Relaxed structures from a DFT study of interstitial W in Si2ON2 (Cmc21)

They can include metastable forms and reference structures, such as a clean host or a free molecule. Learned potentials proposed many of the starting structures, and made any amorphous part.

A periodic cell (N32O16Si32W, atomic moments summing to 1.7 μB), relaxed in r2SCAN with forces of up to 0.37 eV/Å left:
81
Lattice="8.8846 -5.5009 0 -8.8846 -5.5009 0 0 -5.5009 -9.712" pbc="T T T"
O -0.045 -15.349 -9.506
O -4.425 -12.588 -9.469
O 4.412 -12.648 -9.459
O -0.016 -9.744 -9.536
N -2.42 -14.404 -8.951
N -6.922 -11.662 -8.963
N -1.816 -11.737 -9.041
N 1.841 -11.671 -9.049
N 6.895 -11.713 -8.969
N -2.531 -8.984 -8.989
N 2.499 -8.931 -8.983
N 2.258 -14.316 -8.931
W 0.076 -12.998 -8.919
Si -2.883 -9.153 -7.309
Si 2.832 -9.12 -7.298
Si 6.004 -9.074 -7.275
Si -6.067 -9.033 -7.268
Si -1.604 -6.361 -7.292
Si 1.563 -6.329 -7.287
O -4.493 -9.419 -7.166
Si -1.299 -11.965 -7.136
Si 1.277 -11.936 -7.096
O 4.425 -9.419 -7.103
O -0.018 -6.656 -7.097
N -1.926 -10.366 -6.571
N 1.87 -10.329 -6.559
N -2.52 -7.617 -6.558
N 2.481 -7.58 -6.555
N -2.508 -13.092 -6.518
N 2.506 -13.047 -6.498
N -6.973 -10.308 -6.541
N 6.916 -10.346 -6.545
O -0.024 -11.993 -5.986
Si -1.552 -10.211 -4.889
Si 1.513 -10.175 -4.876
Si -2.869 -7.46 -4.88
Si 2.845 -7.429 -4.881
Si 5.988 -7.429 -4.861
Si -1.589 -4.684 -4.873
Si 1.551 -4.651 -4.865
Si -6.005 -7.395 -4.843
O -4.427 -7.103 -4.593
O 4.412 -7.108 -4.62
O -0.022 -4.337 -4.616
O -0.024 -9.762 -4.51
N -2.003 -11.685 -4.088
N 1.984 -11.646 -4.078
N -2.527 -8.973 -4.138
N 6.353 -8.956 -4.118
N -6.401 -8.916 -4.111
N 2.479 -8.934 -4.129
N -1.924 -6.215 -4.137
N 1.916 -6.176 -4.133
Si -2.896 -9.102 -2.473
Si 2.862 -9.077 -2.469
Si -1.583 -6.35 -2.462
Si 1.565 -6.315 -2.462
Si -2.888 -3.599 -2.452
Si -7.32 -6.316 -2.439
Si 7.286 -6.346 -2.446
Si 2.854 -3.562 -2.448
O -0.014 -12.13 -2.189
O -4.466 -9.405 -2.185
O 4.424 -9.419 -2.186
O -0.004 -6.676 -2.161
N -1.997 -10.344 -1.681
N 1.937 -10.302 -1.674
N -6.393 -7.554 -1.675
N -2.51 -7.595 -1.711
N 2.508 -7.556 -1.718
N 6.374 -7.596 -1.682
N -1.957 -4.84 -1.714
N 1.915 -4.797 -1.719
Si -2.863 -7.414 -0.035
Si 2.846 -7.371 -0.045
Si -7.328 -4.693 -0.025
Si -1.566 -4.675 -0.043
Si 7.243 -4.725 -0.026
Si 1.545 -4.626 -0.047
Si -2.896 -1.972 -0.015
Si 2.882 -1.919 -0.009

A periodic cell (N32O16Si32W, charge -2), relaxed in r2SCAN with forces of up to 0.31 eV/Å left:
81
Lattice="8.8846 -5.5009 0 -8.8846 -5.5009 0 0 -5.5009 -9.712" pbc="T T T"
O 0.022 -15.194 -9.537
O -4.49 -12.6 -9.486
O 4.485 -12.573 -9.484
O 0.005 -9.946 -9.49
N 2.582 -14.467 -9.016
N -2.528 -14.417 -9.001
N -7.034 -11.7 -9.027
N -2.008 -11.668 -8.959
N 1.973 -11.725 -8.958
N 7.037 -11.649 -9.008
N -2.445 -8.891 -8.962
N 2.468 -8.946 -8.964
O 0.01 -7.384 -7.379
Si 1.565 -11.876 -7.304
Si -1.618 -11.824 -7.302
Si -5.946 -9.168 -7.334
Si 2.81 -9.062 -7.284
Si 5.962 -9.118 -7.324
Si -2.785 -8.992 -7.283
Si 1.342 -6.37 -7.326
Si -1.287 -6.318 -7.313
O -0.032 -12.214 -7.096
O 4.391 -9.402 -7.068
O -4.365 -9.323 -7.053
W 0.055 -4.093 -6.666
N -2.492 -13.102 -6.551
N -6.813 -10.43 -6.622
N 6.885 -10.341 -6.592
N 2.452 -7.561 -6.558
N -2.429 -7.489 -6.557
N 2.374 -13.199 -6.542
N 1.931 -10.37 -6.547
N -1.922 -10.306 -6.547
Si 1.583 -10.19 -4.869
Si -1.581 -10.15 -4.867
Si -6.042 -7.507 -4.868
Si 6.007 -7.454 -4.862
Si 2.826 -7.376 -4.903
Si -2.842 -7.34 -4.909
O -4.462 -7.125 -4.726
O 4.427 -7.107 -4.659
Si -1.243 -4.564 -4.745
Si 1.231 -4.604 -4.704
O 0.005 -9.88 -4.614
N -1.979 -11.662 -4.129
N 1.956 -11.711 -4.13
N -6.403 -8.976 -4.083
N -2.486 -8.884 -4.137
N 2.496 -8.929 -4.139
N 6.416 -8.921 -4.096
N 1.881 -6.188 -4.114
N -1.921 -6.135 -4.121
O -0.014 -4.503 -3.517
Si 2.871 -9.071 -2.47
Si -2.857 -9.034 -2.466
Si -7.307 -6.35 -2.457
Si -1.535 -6.28 -2.459
Si 7.302 -6.311 -2.459
Si 1.532 -6.329 -2.446
Si -2.859 -3.564 -2.446
Si 2.874 -3.606 -2.437
O -0.006 -12.13 -2.232
O -4.422 -9.385 -2.2
O 4.442 -9.382 -2.212
O -0.009 -6.741 -2.062
N -1.926 -10.284 -1.715
N 1.956 -10.33 -1.719
N -6.405 -7.595 -1.685
N 2.505 -7.572 -1.7
N -2.517 -7.525 -1.706
N 6.39 -7.547 -1.684
N 2.022 -4.87 -1.641
N -2.006 -4.821 -1.644
Si -2.913 -7.404 -0.041
Si 2.918 -7.437 -0.039
Si -7.299 -4.675 -0.042
Si -1.587 -4.669 -0.007
Si 1.588 -4.712 -0.005
Si 7.331 -4.636 -0.036
Si -2.806 -1.875 -0.001
Si 2.81 -1.925 -0.008

A periodic cell (N32O16Si32W, charge +5, net moment 1 μB), relaxed in DD-RSH-CAM with forces of up to 0.11 eV/Å left:
81
Lattice="8.8846 -5.5009 0 -8.8846 -5.5009 0 0 -5.5009 -9.712" pbc="T T T"
O 0.003 -14.969 -9.647
O 0.003 -9.946 -9.465
W 0.004 -13.033 -9.384
O -4.476 -12.624 -9.439
O 4.482 -12.623 -9.439
N -1.793 -11.795 -9.062
N 1.799 -11.795 -9.062
N -6.958 -11.638 -8.951
N 6.962 -11.639 -8.951
N -2.455 -8.929 -8.956
N 2.459 -8.928 -8.956
N -2.284 -14.313 -8.919
N 2.288 -14.313 -8.92
O 0.003 -12.343 -7.51
Si -1.679 -11.835 -7.267
Si 1.684 -11.835 -7.267
Si -2.865 -9.049 -7.293
Si 2.869 -9.049 -7.292
Si -1.561 -6.314 -7.254
Si 1.565 -6.314 -7.255
O -4.449 -9.353 -7.198
O 4.454 -9.353 -7.198
Si -6.023 -9.084 -7.231
Si 6.027 -9.084 -7.231
O 0.002 -6.58 -7.075
N -1.952 -10.343 -6.563
N 1.957 -10.343 -6.563
N -2.493 -13.074 -6.502
N 2.498 -13.074 -6.502
N -6.918 -10.324 -6.491
N 6.922 -10.325 -6.491
N -2.46 -7.575 -6.523
N 2.464 -7.575 -6.523
Si -1.57 -10.195 -4.861
Si 1.575 -10.195 -4.861
Si -5.962 -7.422 -4.817
Si -2.83 -7.431 -4.849
Si 2.835 -7.431 -4.849
Si 5.967 -7.422 -4.817
Si -1.551 -4.667 -4.82
Si 1.556 -4.667 -4.82
O 0.002 -9.941 -4.704
O -4.395 -7.128 -4.622
O 4.401 -7.128 -4.622
O 0.003 -4.339 -4.61
N -1.978 -11.683 -4.101
N 1.983 -11.683 -4.101
N -6.379 -8.934 -4.096
N -2.468 -8.944 -4.114
N 2.473 -8.944 -4.114
N 6.384 -8.934 -4.096
N -1.859 -6.213 -4.05
N 1.865 -6.213 -4.05
Si -2.907 -9.114 -2.482
Si 2.912 -9.114 -2.482
Si -7.315 -6.339 -2.449
Si -1.624 -6.335 -2.376
Si 1.629 -6.335 -2.377
Si 7.32 -6.339 -2.45
Si -2.871 -3.562 -2.441
Si 2.876 -3.562 -2.441
O 0.002 -12.054 -2.193
O -4.455 -9.363 -2.174
O 4.459 -9.365 -2.175
N -1.996 -10.333 -1.68
N 2 -10.332 -1.681
N -6.428 -7.581 -1.661
N -2.497 -7.617 -1.669
N 2.503 -7.617 -1.669
N 6.432 -7.582 -1.661
N -1.95 -4.823 -1.673
N 1.956 -4.823 -1.673
O 0.002 -6.738 -1.614
Si -2.973 -7.45 -0.057
Si 2.978 -7.449 -0.057
Si -7.216 -4.687 -0.052
Si 7.22 -4.687 -0.052
Si -1.554 -4.602 -0.046
Si 1.559 -4.602 -0.046
Si -2.82 -1.919 -0.011
Si 2.825 -1.919 -0.01

A periodic cell (N32O16Si32W, charge -2, net moment 2 μB), relaxed in DD-RSH-CAM:
81
Lattice="8.8846 -5.5009 0 -8.8846 -5.5009 0 0 -5.5009 -9.712" pbc="T T T"
O 0.009 -15.295 -9.504
O -4.476 -12.662 -9.532
O 4.481 -12.65 -9.536
O 0.001 -9.99 -9.533
N -2.501 -14.421 -8.957
N 2.522 -14.426 -8.976
N -6.963 -11.677 -8.991
N 2.009 -11.683 -8.951
N 6.971 -11.669 -8.975
N -2.43 -8.911 -8.951
N 2.437 -8.92 -8.957
N -2.012 -11.675 -8.945
O 0.015 -7.466 -7.519
Si -1.591 -11.823 -7.292
Si 1.589 -11.832 -7.298
Si -5.959 -9.093 -7.296
Si 5.967 -9.081 -7.28
Si -2.793 -9.014 -7.278
Si 2.804 -9.026 -7.283
Si -1.254 -6.403 -7.321
Si 1.294 -6.413 -7.329
O -0.002 -12.16 -7.124
O -4.374 -9.287 -7.089
O 4.384 -9.299 -7.09
W 0.007 -4.306 -6.871
N -6.84 -10.349 -6.567
N -2.49 -13.065 -6.531
N 2.479 -13.083 -6.541
N -1.942 -10.32 -6.529
N 1.949 -10.33 -6.535
N 6.849 -10.32 -6.52
N -2.392 -7.532 -6.521
N 2.414 -7.543 -6.527
Si -1.576 -10.173 -4.86
Si 1.584 -10.178 -4.865
Si -6.018 -7.468 -4.867
Si 6.009 -7.454 -4.856
Si -2.832 -7.385 -4.885
Si 2.829 -7.38 -4.886
Si -1.284 -4.653 -4.768
Si 1.242 -4.642 -4.775
O -4.433 -7.2 -4.678
O 4.427 -7.178 -4.663
O 0.004 -9.95 -4.636
N -2.008 -11.661 -4.099
N 2.01 -11.669 -4.107
N -6.489 -8.927 -4.109
N -2.444 -8.904 -4.106
N 2.451 -8.906 -4.114
N 6.476 -8.916 -4.102
N -1.944 -6.167 -4.092
N 1.918 -6.168 -4.105
O -0.018 -4.516 -3.655
Si -2.874 -9.045 -2.452
Si 2.876 -9.043 -2.459
Si -2.836 -3.565 -2.458
Si 2.836 -3.574 -2.468
Si -7.297 -6.31 -2.449
Si -1.545 -6.303 -2.438
Si 1.538 -6.306 -2.447
Si 7.303 -6.305 -2.442
O 0.003 -12.032 -2.26
O -4.455 -9.313 -2.279
O 4.456 -9.304 -2.272
O -0.003 -6.679 -2.105
N -1.988 -10.307 -1.672
N 1.995 -10.311 -1.684
N -6.439 -7.581 -1.68
N -2.48 -7.56 -1.674
N 2.479 -7.559 -1.683
N 6.447 -7.574 -1.671
N 2.017 -4.844 -1.651
N -2.022 -4.84 -1.643
Si -2.898 -7.425 -0.018
Si 2.905 -7.425 -0.028
Si -7.286 -4.675 -0.013
Si -1.585 -4.687 -0.005
Si 1.585 -4.693 -0.01
Si 7.301 -4.671 -0.001
Si -2.814 -1.911 -0.001
Si 2.821 -1.921 -0.01

A periodic cell (N32O16Si32W, charge +1, net moment 1 μB), relaxed in DD-RSH-CAM with forces of up to 0.15 eV/Å left:
81
Lattice="8.8846 -5.5009 0 -8.8846 -5.5009 0 0 -5.5009 -9.712" pbc="T T T"
Si -1.567 -10.151 -9.703
Si 1.673 -10.197 -9.691
Si 2.845 -7.45 -9.698
O 0.013 -15.399 -9.556
O -4.467 -12.644 -9.618
O 4.469 -12.686 -9.495
O 0.05 -10.056 -9.517
N -2.46 -14.384 -8.975
N 2.485 -14.446 -8.959
N -6.918 -11.691 -8.954
N -2.028 -11.627 -8.964
N 6.921 -11.636 -8.973
N -2.416 -8.885 -8.954
N 2.049 -11.692 -8.948
N 2.539 -8.951 -8.921
Si -1.567 -11.782 -7.311
Si 1.599 -11.829 -7.299
Si -5.998 -9.084 -7.296
Si 2.915 -9.086 -7.258
Si -2.849 -9.032 -7.294
Si 6.051 -9.038 -7.302
Si -1.555 -6.288 -7.307
Si 1.586 -6.335 -7.287
O 0.011 -12.057 -7.147
O -4.419 -9.32 -7.099
O 0.011 -6.588 -7.087
O 4.488 -9.325 -7.046
N 6.956 -10.287 -6.551
N 2.461 -13.095 -6.532
N -2.445 -13.039 -6.548
N -6.874 -10.348 -6.536
N -1.946 -10.283 -6.542
N 2.015 -10.346 -6.519
N 2.473 -7.593 -6.525
N -2.459 -7.532 -6.541
Si 1.597 -10.181 -4.869
Si -1.559 -10.134 -4.881
Si -5.99 -7.436 -4.887
Si -2.851 -7.381 -4.88
Si 2.888 -7.442 -4.872
Si 6.029 -7.399 -4.895
Si 1.61 -4.693 -4.882
Si -1.539 -4.642 -4.889
O 4.457 -7.161 -4.667
O -4.428 -7.121 -4.667
O 0.04 -4.396 -4.669
O 0.023 -9.917 -4.648
N 1.991 -11.689 -4.103
N -1.998 -11.623 -4.128
N -6.351 -8.947 -4.138
N -2.443 -8.874 -4.112
N 2.5 -8.939 -4.097
N 6.455 -8.884 -4.128
N 1.999 -6.189 -4.111
N -1.958 -6.125 -4.111
Si -2.86 -9.002 -2.456
Si 1.603 -6.384 -2.462
Si -7.305 -6.289 -2.464
Si -1.517 -6.294 -2.466
Si 7.244 -6.257 -2.475
Si 2.862 -3.586 -2.473
Si -2.824 -3.521 -2.471
Si 2.925 -9.095 -2.444
O -0.033 -12.158 -2.282
O 0.034 -6.65 -2.251
O 4.505 -9.39 -2.236
O -4.443 -9.248 -2.216
N -1.967 -10.27 -1.693
N 2.001 -10.344 -1.675
N 2.52 -7.602 -1.676
N -2.454 -7.504 -1.69
N 6.379 -7.511 -1.694
N 1.961 -4.862 -1.691
N -1.774 -4.705 -1.718
N -6.594 -7.648 -1.635
W 0.271 -3.259 -1.602
Si 2.903 -7.457 -0.004
Si -2.879 -7.394 -0.03
Si -7.299 -4.688 -0.003
Si 7.316 -4.64 -0.022
Si -2.843 -1.899 -0.009

A periodic cell (N32O16Si32W, charge +3, net moment 1 μB), relaxed in DD-RSH-CAM with forces of up to 0.20 eV/Å left:
81
Lattice="8.8846 -5.5009 0 -8.8846 -5.5009 0 0 -5.5009 -9.712" pbc="T T T"
O -0.017 -15.28 -9.585
O -4.425 -12.701 -9.451
O -0.016 -9.854 -9.496
O 4.391 -12.702 -9.45
W -0.016 -13.286 -8.963
N -1.798 -11.764 -8.981
N 1.766 -11.762 -8.98
N -2.499 -8.953 -8.95
N -2.218 -14.325 -8.894
N 2.181 -14.323 -8.894
N -6.902 -11.674 -8.94
N 6.868 -11.675 -8.94
N 2.465 -8.952 -8.95
Si -2.922 -9.052 -7.29
Si 2.888 -9.051 -7.29
Si -1.593 -6.33 -7.264
Si 1.559 -6.329 -7.264
O -0.016 -12.153 -7.193
Si -1.664 -11.793 -7.221
Si 1.632 -11.791 -7.221
O -4.511 -9.336 -7.198
O 4.477 -9.336 -7.198
Si -6.088 -9.064 -7.241
Si 6.053 -9.065 -7.242
O -0.017 -6.606 -7.123
N -2.487 -13.066 -6.486
N 2.453 -13.065 -6.486
N -6.958 -10.324 -6.505
N -2.033 -10.315 -6.514
N 1.999 -10.314 -6.513
N 6.923 -10.325 -6.505
N -2.507 -7.574 -6.522
N 2.473 -7.573 -6.521
Si -1.598 -10.175 -4.84
Si 1.564 -10.174 -4.839
Si -6.017 -7.428 -4.813
Si -2.882 -7.424 -4.848
Si 2.848 -7.424 -4.848
Si 5.983 -7.428 -4.813
Si -1.579 -4.677 -4.831
Si 1.545 -4.677 -4.831
O -0.017 -9.923 -4.705
O -4.45 -7.149 -4.627
O 4.417 -7.148 -4.626
O -0.017 -4.385 -4.607
N -1.985 -11.676 -4.084
N 1.951 -11.676 -4.084
N -6.426 -8.93 -4.083
N -2.485 -8.924 -4.092
N 2.451 -8.923 -4.092
N 6.392 -8.931 -4.083
N -1.966 -6.184 -4.089
N 1.932 -6.184 -4.089
Si -2.906 -9.079 -2.449
Si 2.872 -9.078 -2.448
Si -7.326 -6.338 -2.427
Si -1.585 -6.329 -2.435
Si 1.551 -6.328 -2.435
Si 7.292 -6.338 -2.427
Si -2.888 -3.58 -2.427
Si 2.854 -3.58 -2.426
O -0.017 -12.054 -2.17
O -4.464 -9.346 -2.189
O 4.429 -9.347 -2.189
O -0.017 -6.632 -2.118
N -2.029 -10.339 -1.665
N 1.994 -10.338 -1.665
N -6.43 -7.585 -1.654
N -2.479 -7.591 -1.671
N 2.447 -7.59 -1.671
N 6.396 -7.586 -1.654
N -1.995 -4.842 -1.66
N 1.961 -4.842 -1.66
Si -2.88 -7.428 -0.038
Si 2.846 -7.427 -0.038
Si -7.273 -4.735 -0.036
Si 7.238 -4.736 -0.036
Si -1.566 -4.64 -0.03
Si 1.533 -4.639 -0.03
Si -2.902 -1.953 -0.004
Si 2.868 -1.952 -0.004

A periodic cell (N32O16Si32W, charge +3, net moment 3 μB), relaxed in DD-RSH-CAM with forces of up to 0.16 eV/Å left:
81
Lattice="8.8846 -5.5009 0 -8.8846 -5.5009 0 0 -5.5009 -9.712" pbc="T T T"
O -0.017 -15.317 -9.665
O -0.017 -9.868 -9.494
O -4.428 -12.715 -9.447
O 4.394 -12.715 -9.447
N -1.804 -11.779 -8.968
N 1.771 -11.779 -8.968
N -2.193 -14.338 -8.89
N 2.159 -14.337 -8.89
W -0.016 -13.277 -8.922
N -6.901 -11.682 -8.944
N 6.867 -11.682 -8.945
N -2.501 -8.962 -8.947
N 2.467 -8.961 -8.946
Si -2.933 -9.039 -7.288
Si 2.899 -9.039 -7.287
Si -1.593 -6.327 -7.27
Si 1.558 -6.326 -7.27
O -0.017 -12.058 -7.193
Si -1.677 -11.76 -7.207
Si 1.643 -11.76 -7.207
O -4.52 -9.328 -7.195
O 4.486 -9.327 -7.194
Si -6.096 -9.066 -7.242
Si 6.062 -9.066 -7.242
O -0.017 -6.602 -7.121
N -2.47 -13.064 -6.489
N 2.436 -13.063 -6.489
N -6.966 -10.322 -6.505
N -2.051 -10.295 -6.503
N 2.017 -10.294 -6.503
N 6.932 -10.322 -6.505
N -2.515 -7.562 -6.524
N 2.481 -7.562 -6.524
Si -1.599 -10.163 -4.834
Si 1.565 -10.163 -4.834
Si -6.025 -7.428 -4.813
Si -2.888 -7.421 -4.85
Si 2.855 -7.421 -4.85
Si 5.991 -7.429 -4.813
Si -1.579 -4.679 -4.83
Si 1.545 -4.679 -4.829
O -0.017 -9.914 -4.701
O -4.458 -7.151 -4.632
O 4.424 -7.15 -4.632
O -0.017 -4.388 -4.609
N -1.979 -11.674 -4.092
N 1.946 -11.673 -4.092
N -6.431 -8.93 -4.082
N -2.49 -8.917 -4.089
N 2.456 -8.917 -4.088
N 6.397 -8.931 -4.082
N -1.975 -6.183 -4.088
N 1.942 -6.183 -4.088
Si -2.909 -9.082 -2.447
Si 2.875 -9.082 -2.447
Si -7.326 -6.34 -2.434
Si -1.587 -6.332 -2.435
Si 1.553 -6.332 -2.435
Si 7.291 -6.34 -2.434
Si -2.885 -3.582 -2.424
Si 2.85 -3.582 -2.424
O -0.017 -12.059 -2.185
O -4.467 -9.343 -2.189
O 4.433 -9.344 -2.189
O -0.017 -6.618 -2.146
N -2.047 -10.351 -1.671
N 2.012 -10.351 -1.671
N -6.435 -7.589 -1.654
N -2.477 -7.597 -1.663
N 2.443 -7.597 -1.662
N 6.401 -7.59 -1.654
N -2 -4.849 -1.655
N 1.966 -4.849 -1.655
Si -2.883 -7.44 -0.031
Si 2.85 -7.44 -0.031
Si -7.29 -4.752 -0.05
Si 7.256 -4.753 -0.05
Si -1.567 -4.652 -0.026
Si 1.534 -4.651 -0.026
Si -2.898 -1.961 -0.005
Si 2.864 -1.961 -0.005

A periodic cell (N32O16Si32W, charge +1, net moment 3 μB), relaxed in HSE06 with forces of up to 0.15 eV/Å left:
81
Lattice="8.8846 -5.5009 0 -8.8846 -5.5009 0 0 -5.5009 -9.712" pbc="T T T"
Si 1.495 -10.092 -9.71
Si -2.872 -7.378 -9.71
O -4.501 -12.605 -9.643
Si -1.58 -10.159 -9.619
O 0.025 -15.319 -9.516
O 4.451 -12.547 -9.489
O -0.057 -10.024 -9.086
N -2.501 -14.402 -8.976
N 2.529 -14.426 -9
N -6.958 -11.695 -8.996
N -2.065 -11.657 -8.95
N 1.943 -11.66 -9.017
N 6.965 -11.648 -8.976
N 2.547 -8.958 -8.951
N -2.521 -8.891 -8.964
Si -1.579 -11.805 -7.3
Si 1.56 -11.82 -7.347
Si -6.003 -9.07 -7.324
Si 2.914 -9.103 -7.291
Si 6.036 -9.06 -7.294
Si -2.872 -9.042 -7.28
Si -1.54 -6.306 -7.303
Si 1.589 -6.348 -7.313
O -0.01 -12.154 -7.088
O 0.02 -6.665 -7.055
O -4.436 -9.375 -7.037
O 4.481 -9.416 -7.017
N 2.489 -13.064 -6.577
N -6.918 -10.33 -6.585
N 1.967 -10.333 -6.553
N 6.99 -10.289 -6.553
N 2.533 -7.582 -6.561
N -2.486 -13.052 -6.539
N -1.94 -10.289 -6.54
N -2.483 -7.529 -6.54
Si 1.597 -10.172 -4.892
Si -1.545 -10.128 -4.881
Si -5.987 -7.42 -4.921
Si -2.851 -7.368 -4.871
Si 2.913 -7.444 -4.897
Si 6.038 -7.393 -4.877
Si 1.617 -4.698 -4.918
Si -1.528 -4.637 -4.887
O 0.033 -9.838 -4.617
O -4.429 -7.062 -4.632
O 4.47 -7.096 -4.611
O 0.054 -4.342 -4.636
N -6.31 -8.958 -4.183
N 1.969 -6.211 -4.161
N 1.95 -11.699 -4.136
N -1.941 -11.634 -4.116
N 2.56 -8.958 -4.127
N -2.457 -8.875 -4.118
N 6.452 -8.891 -4.113
N -1.928 -6.123 -4.098
Si 2.964 -9.101 -2.459
Si -2.825 -9.002 -2.453
Si 1.619 -6.404 -2.497
Si -7.294 -6.287 -2.485
Si 2.932 -3.632 -2.522
Si -1.495 -6.299 -2.446
Si 7.259 -6.249 -2.45
Si -2.8 -3.537 -2.448
O -0.023 -12.137 -2.163
O -4.4 -9.342 -2.19
O 0.051 -6.717 -2.228
O -4.346 -3.961 -2.19
N 1.949 -4.866 -1.754
W 0.337 -3.317 -1.786
N -1.928 -10.254 -1.687
N 2.006 -10.335 -1.7
N -6.582 -7.689 -1.704
N 2.577 -7.589 -1.718
N -2.476 -7.489 -1.692
N 6.397 -7.522 -1.681
N -1.68 -4.685 -1.681
Si -2.913 -7.406 -0.028
Si 2.884 -7.393 -0.027
Si -7.29 -4.664 -0.022
Si 7.331 -4.629 -0.007
Si 2.813 -1.964 -0.016

A periodic cell (N32O16Si32W, charge -1, net moment 1 μB), relaxed in HSE06 with forces of up to 0.15 eV/Å left:
81
Lattice="8.8846 -5.5009 0 -8.8846 -5.5009 0 0 -5.5009 -9.712" pbc="T T T"
O 0.011 -15.345 -9.486
O -4.446 -12.626 -9.493
O 4.45 -12.61 -9.496
O 0.003 -9.909 -9.503
N -2.492 -14.43 -9.021
N 2.52 -14.448 -9.035
N -6.954 -11.724 -9.036
N -1.983 -11.686 -8.967
N 1.972 -11.709 -8.965
N 6.952 -11.695 -9.023
N 2.493 -8.954 -8.967
N -2.48 -8.93 -8.967
Si -6.027 -9.147 -7.357
Si 1.553 -6.373 -7.352
Si -1.608 -11.815 -7.313
Si 1.587 -11.836 -7.313
Si -2.879 -9.058 -7.303
Si 2.891 -9.083 -7.301
Si 6.04 -9.125 -7.344
Si -1.545 -6.35 -7.342
O 0.001 -6.813 -7.179
O -0.012 -12.122 -7.105
O -4.455 -9.381 -7.074
O 4.469 -9.405 -7.079
N -7.018 -10.344 -6.701
N 7.046 -10.313 -6.667
N -2.501 -7.553 -6.565
N 2.501 -7.579 -6.566
N -2.37 -13.151 -6.53
N 2.313 -13.198 -6.523
N 1.994 -10.355 -6.547
N -1.987 -10.328 -6.546
W -8.839 -9.168 -6.452
Si -1.585 -10.175 -4.876
Si 1.59 -10.19 -4.877
Si -6.047 -7.506 -4.856
Si 6.028 -7.481 -4.856
Si -2.848 -7.36 -4.885
Si 2.838 -7.369 -4.885
O 0.004 -9.892 -4.684
O -4.464 -7.13 -4.733
O 4.446 -7.11 -4.712
Si -1.214 -4.53 -4.67
Si 1.196 -4.542 -4.625
N -1.963 -11.688 -4.127
N 1.957 -11.706 -4.127
N -6.372 -8.98 -4.064
N 6.372 -8.959 -4.078
N -2.478 -8.905 -4.138
N 2.485 -8.92 -4.141
N 1.877 -6.165 -4.136
N -1.894 -6.148 -4.143
O -0.017 -4.528 -3.429
Si -2.836 -9.062 -2.464
Si 2.846 -9.075 -2.468
Si -7.31 -6.363 -2.457
Si -1.515 -6.302 -2.472
Si 1.52 -6.325 -2.464
Si 7.315 -6.349 -2.46
Si -2.9 -3.602 -2.433
Si 2.911 -3.619 -2.424
O 0.001 -12.18 -2.219
O -4.394 -9.407 -2.175
O 4.407 -9.4 -2.181
O -0.002 -6.758 -2.063
N -1.909 -10.32 -1.724
N 1.926 -10.336 -1.725
N -6.376 -7.598 -1.697
N -2.486 -7.552 -1.722
N 2.487 -7.57 -1.719
N 6.381 -7.58 -1.696
N -2.03 -4.858 -1.649
N 2.034 -4.877 -1.648
Si -2.874 -7.422 -0.061
Si 2.883 -7.432 -0.061
Si -7.302 -4.7 -0.049
Si -1.585 -4.686 -0.022
Si 1.588 -4.703 -0.021
Si 7.32 -4.68 -0.048
Si 2.87 -1.953 -0.035
Si -2.863 -1.931 -0.033

A periodic cell (N32O16Si32W, net moment 2 μB), relaxed in HSE06 with forces of up to 0.25 eV/Å left:
81
Lattice="8.8846 -5.5009 0 -8.8846 -5.5009 0 0 -5.5009 -9.712" pbc="T T T"
Si 2.831 -7.507 -9.705
Si -2.883 -7.437 -9.711
O -4.479 -12.621 -9.616
Si -1.272 -10.048 -9.585
O 0.003 -15.386 -9.527
O 4.424 -12.608 -9.518
Si 1.275 -10.083 -9.507
N -2.488 -14.391 -8.996
N 2.488 -14.448 -8.996
N -6.948 -11.726 -8.98
N 1.867 -11.696 -9
N 6.913 -11.663 -8.984
N -1.913 -11.638 -9.017
N -2.479 -8.921 -8.967
N 2.524 -8.993 -8.928
O -0.02 -10.02 -8.417
Si 1.528 -11.854 -7.315
Si -1.534 -11.794 -7.336
Si -6.022 -9.099 -7.324
Si -2.875 -9.08 -7.308
Si 2.907 -9.135 -7.276
Si 6.042 -9.052 -7.318
Si 1.57 -6.379 -7.305
Si -1.574 -6.328 -7.315
O -4.451 -9.4 -7.078
O -0.007 -6.672 -7.073
O -0.012 -12.243 -6.953
O 4.486 -9.411 -7.034
N 2.483 -13.099 -6.57
N -2.501 -13.038 -6.58
N -6.935 -10.36 -6.571
N 6.981 -10.299 -6.572
N -2.51 -7.559 -6.556
N 2.019 -10.393 -6.512
N -1.997 -10.331 -6.523
N 2.495 -7.62 -6.547
Si -1.579 -10.166 -4.884
Si 1.584 -10.217 -4.876
Si -6.006 -7.452 -4.912
Si 2.874 -7.473 -4.887
Si -2.87 -7.41 -4.89
Si 6.01 -7.412 -4.914
Si -1.556 -4.662 -4.898
Si 1.592 -4.718 -4.901
O 0.008 -9.902 -4.633
O -4.446 -7.104 -4.635
O 4.438 -7.131 -4.633
O 0.025 -4.351 -4.608
N -6.349 -8.973 -4.162
N 1.935 -6.24 -4.164
N -1.987 -11.665 -4.119
N 1.945 -11.736 -4.108
N 2.51 -8.98 -4.111
N -2.478 -8.908 -4.117
N 6.413 -8.91 -4.145
N -1.947 -6.165 -4.146
Si -2.863 -9.036 -2.453
Si -7.324 -6.355 -2.46
Si 1.565 -6.405 -2.491
Si -1.542 -6.324 -2.478
Si 7.243 -6.3 -2.462
Si 2.877 -3.669 -2.493
Si -2.844 -3.598 -2.473
Si 2.902 -9.121 -2.446
O 0.002 -6.768 -2.269
O -0.047 -12.229 -2.225
O 4.48 -9.458 -2.209
O -4.44 -9.366 -2.195
N 1.873 -4.867 -1.799
N -1.771 -4.754 -1.76
N 1.971 -10.383 -1.692
N -1.955 -10.3 -1.698
N -6.635 -7.744 -1.651
N 2.513 -7.608 -1.709
N 6.425 -7.596 -1.681
N -2.506 -7.522 -1.715
W 0.161 -3.548 -1.632
Si -2.865 -7.36 -0.036
Si 2.835 -7.406 -0.023
Si -7.305 -4.706 -0.014
Si 7.3 -4.653 -0.018
